Computed values

DFT-PBEsol predicts that a sheet of HfSn2TeSe5 (remark: doubtful) has an E_vac − E_F of 5.54 eV. DFT (LDA) gives the (0001) face of gray antimony (Sb) (11.1 Å film) an E_vac − E_F of 4.64 eV. Experiment gives Sb (R-3m) a work function of 4.56 eV (approximate, photoelectric threshold). DFT-PBEsol gives Cd2SeTe [R3m] a mean atomic volume of 31.2 Å^3/atom. DFT (LDA) predicts that the (001) face of B1 scandium monosulfide (7.7 Å film) has an E_vac − E_F of 3.06 eV. DFT-PBE predicts that the (110) face of zinc blende gallium phosphide [F-43m] (9.7 Å film) has an electron affinity (EA) of 4.28 eV. In experiments on the (110) surface of GaP (F-43m), the electron affinity is 3.74 eV ((110) face, photoemission ionisation energy less the band gap). GFN1-xTB (tight binding) predicts that a neutral S interstitial in Mo3S8W [Pmm2] (24-atom cell) (remark: doubtful: the cells may differ in a second way, such as a distortion that only some of them made, so their differences needn't come from the stated change) has a theoretical maximum gap around the Fermi energy of 0.760 eV and a theoretical energy gap between occupied and unoccupied states of 0.760 eV. DFT-PBE gives a neutral vacancy on the S sublattice (site 2 of 4) in AgAs4Cu3S4 [Pm] (24-atom cell) a density of states within about 0.4 eV of the Fermi energy of 0.084 states/eV per atom. RPBE gives simple cubic bismuth a theoretical electronic band gap of 0.00 eV. As measured, Bi (phase not stated) has a band gap of 0.8 eV (monolayer, planar honeycomb bonded to SiC(0001), topologically nontrivial gap). PBE+D3(BJ) gives an ultrathin sheet of HfSSnTe3 [Pm] (1 layer) (remark: doubtful) an E_vac − E_F of 5.24 eV. DFT-PBEsol gives CoNiB [Fmmm] a formation energy per atom of -0.32 eV/atom. HSE06@PBE predicts that the (010) face of CdSSeZn [Pmc21] (21.1 Å film) has an electron affinity (EA) of 4.12 eV. DFT-PBE gives the (100) face of N2TiZr [Pmmn] (6.2 Å film) a density of states within about 0.2 eV of the Fermi energy of 0.482 states/eV per atom. SevenNet-0 (machine-learned potential) predicts that Cd substituting for Al (next to 8 Al, 2 Ti and 2 W) in TiWAl6 [C2/m] (1 in 18) has a substitution energy E_sub of 1.20 eV. DFT-PBEsol predicts that AgLi3 [P63/mmc] has a density of states within about 0.2 eV of the Fermi energy of 0.363 states/eV per atom. DFT-PBE gives the (110) surface of In [Im-3m] (10.8 Å film) a specific surface energy of 0.29 J m-2. In the lab, In (I4/mmm) shows a mean surface energy of 0.63 J/m² (generally measured just below the melting point). DFT (r2SCAN) predicts that Ta substituting for V in D022 VAl3 [I4/mmm] (20% Ta) has a unit-cell parameter a of 3.764 Å, a lattice constant c of 8.303 Å, an average nearest-neighbor distance at the 12-coordinate dopant site of 2.780 Å and a relative variation of the volume per atom of 1.819 %.